Calculated properties

[rVV10] WMoO6 in Pmn21: unit cell dimension a = 3.745 Å, unit-cell parameter b = 14.19 Å, cell parameter along the c axis = 3.875 Å, ρ = 6.058 g/cm3, average distance from each atom to its closest neighbor = 1.791 Å, average interlayer spacing = 7.097 Å
[SevenNet-0+D3(BJ) (machine-learned potential)] Sr3Ca2O5 in C2/m, #12, (010) surface plane, film 5.2 angstroms in thickness: surface energy = 1.57 J/m²
[hybrid DFT (HSE06)] BiSb in P2/m, (001) surface, 19.2 Å film: calculated band gap = 0.00 eV
[DFT (r2SCAN)] In in I4/mmm, #139: mean atomic volume = 26.3 Å³/atom; vs observed: volume = 26.14 Å³/atom (diffraction)